DFT results

Sr₄SSe₃ (Cmmm, orthorhombic), on the lattice of Ba4SSe3 by PBEsol → bulk modulus 21 GPa
BaSrNb₄O₁₂ (SBN50) (P2/m, monoclinic), -1.2% biaxial strain in the (100) plane by DSH → calculated band gap 5.20 eV; vs experiment: unstrained Sr0.5Ba0.5Nb2O6 (tetragonal tungsten bronze, P4bm): band gap 3.26 eV (ceramic, spectroscopic ellipsometry)
H₅NCl₂ (Imm2, orthorhombic), +5.4% shear strain between [010] and [001] by rev-vdW-DF2 (remark: doubtful) → hole mass (harmonic mean over directions) 4.500 m_e
Sr₂ZrAu₃Sb₄ (P4̄m2, tetragonal) by MACE-MPA-0 (machine-learned potential) → elastic constant C44 9.21 GPa, Poisson's ratio (Hill average) 0.396, longitudinal speed of sound in a polycrystal 3.095 km/s, transverse speed of sound in a polycrystal 1.286 km/s, elastic Debye temperature 145.2 K
pyrochlore-type indium disilicate, at 10 GPa by RS-DDH → calculated smallest direct gap 5.317 eV
Ga₃NAs₂ (Imm2, orthorhombic) by r²SCAN → density of states within about 0.2 eV of the Fermi level 0.020 states/eV per atom
K₂FeSe₂ (Ibam, orthorhombic) by HSE06 → electron effective mass 1.34 electron masses
RbNaCu₄Cl₄I₂ (Pm, monoclinic) by HSE06 → calculated band gap 3.37 eV
Pd₂Au₃In₂ (C2/m, monoclinic) by PBEsol+SOC → density of states within about 0.2 eV of the Fermi level 0.295 states/eV per atom
C₁₀H₂₄As₂O₄ (C2/m, monoclinic) by r2SCAN+D3(BJ) (remark: doubtful: it includes the strain energy of another functional's geometry) → formation energy -0.27 eV per atom
Co₃Ni (R3̄m, rhombohedral), -1.5% biaxial strain in the (0001) plane by PBEsol → volume 10.2 Å³ per atom
CBrN (R3m, rhombohedral) by HSE06+D3 → electron effective mass 0.82 electron masses
In2Ge3S3Te3 (R3m) by HSE12s → calculated band gap 0.00 eV
FeSi₅ (I4/mcm, tetragonal), -3% biaxial strain in the (001) plane by CHGNet 0.3.0 (machine-learned potential) → volume 12.9 Å³ per atom
Mg₆Ni₈ZnCd (Cmmm, orthorhombic) by r²SCAN → formation energy -0.11 eV per atom
S (sulphur) (R3̄m, rhombohedral), at 1.5 GPa by SCAN+rVV10 → volume 20.3 Å³ per atom; vs experiment: S (Fddd) at ambient pressure: volume 25.76 Å³/atom (298 K, diffraction)
Cs₂NaLi₂Br₅ (P1, triclinic), P1 order by LDA (remark: doubtful: it includes the strain energy of another functional's geometry) → energy relative to the C2/m order 22.61 meV/atom
Tl₄Se₅Te (I4/m, tetragonal), at 1 GPa by r²SCAN → density of states within about 0.2 eV of the Fermi level 0.501 states/eV per atom
Ru₂PtPdNi₄ (Pmm2, orthorhombic), +2% biaxial strain in the (010) plane by mBEEF → density of states within about 0.2 eV of the Fermi level 1.625 states/eV per atom
Sc3CoZn2 (P4/mmm) by PET-OMat-S (machine-learned potential) (remark: without LO-TO splitting) → highest zone-center phonon 261 cm⁻¹
Ag2SiTe3 (Imm2) by PET-MAD-S 1.6 (machine-learned potential) → lowest optical phonon at the zone centre (negative if imaginary) 30.86 cm⁻¹
ZrTa₃CrN₅ (R3m, rhombohedral) by r²SCAN → density 11.80 g/cm³, mean distance to the nearest neighbour 2.171 Å, lattice constant a 3.116 Å, lattice constant c 37.96 Å, mean distance from the Ta site to its 6 nearest neighbours 2.192 Å
Mg2Pb3Se3S2 (Imm2), -0.75% uniaxial strain along [100] by HSE06 → calculated smallest direct gap 1.391 eV, energy relative to the unstrained cell 0.361 meV/atom, uniaxial stress, positive in tension -0.600 GPa
ZrTiPt₂Si₂ (P4̄m2, tetragonal) by vdW-DF-cx → hole mass (harmonic mean over directions) 0.636 m_e
Fe₂P (diiron phosphide) (I4/mcm, tetragonal) by AM05 → magnetic moment 0.93 μB per atom; vs experiment: Fe2P (hexagonal Fe2P type, P-62m): saturation moment per atom 0.9567 μB (magnetisation)
Ba₂SbAsO₆ (Cm, monoclinic) by PBEsol → formation energy -2.13 eV per atom
Ir₄Bi₄TeS₃ (R3, rhombohedral) by PBEsol → formation energy -0.25 eV per atom
BiSbSe₂Te (R3̄m, rhombohedral) by PET-OMat-S+D3(BJ) (machine-learned potential) → lowest optical phonon at the zone centre (negative if imaginary) 22.74 cm⁻¹
SnSi5N8 (F-43m) by rev-vdW-DF2 → formation energy -0.85 eV per atom
Ba₃SeO₆ (R3̄, rhombohedral) by SevenNet-l3i5 (machine-learned potential) → bulk modulus 91 GPa
Ti5Co4Pt (P4/mmm) by SevenNet-l3i5 (machine-learned potential) → elastic constant C44 38.69 GPa, Poisson's ratio (Hill average) 0.411, longitudinal speed of sound in a polycrystal 4.886 km/s, transverse speed of sound in a polycrystal 1.902 km/s, elastic Debye temperature 268.4 K
Hf₃Zr₂N₄ (C2/m, monoclinic) by r²SCAN → shortest distance from N to its first shell of neighbours 2.207 Å, longest distance from N to its first shell of neighbours 2.385 Å